According to PBEsol, GeSi4C4Sn (P3m1) has a volume of 13.1 Å³/atom.
According to RPBE, ordered Ge0.25Sn0.75O2 (P3) has a volume of 23.3 Å³/atom.
According to LDA, NiO8ICl (R3) has a volume of 12.9 Å³/atom.
When unstrained AlF3 (R-3c) is measured, the volume is 10.90 Å³/atom (diffraction). At the SCAN level, ReO3-type aluminum fluoride (-1.5% uniaxial strain along [001]) shows a volume of 11.4 Å³/atom.
According to PET-MAD-S 1.6 (machine-learned potential), Pb2SnS2Se (Imm2) (-1% uniaxial strain along [100]) has a volume of 26.9 Å³/atom.
As measured, SnO2 (P42/mnm) has a volume of 11.92 Å³/atom (diffraction). According to MACE-MPA-0 (machine-learned potential), SnO2 (tin dioxide) (C2221) has a volume of 23.3 Å³/atom.
At the SevenNet-l3i5 (machine-learned potential) level, Pb2SnHfO6 (R3m) shows a volume of 14.5 Å³/atom.
According to r2SCAN, TaMoCuAl5 (P4/mmm) has a volume of 15.0 Å³/atom.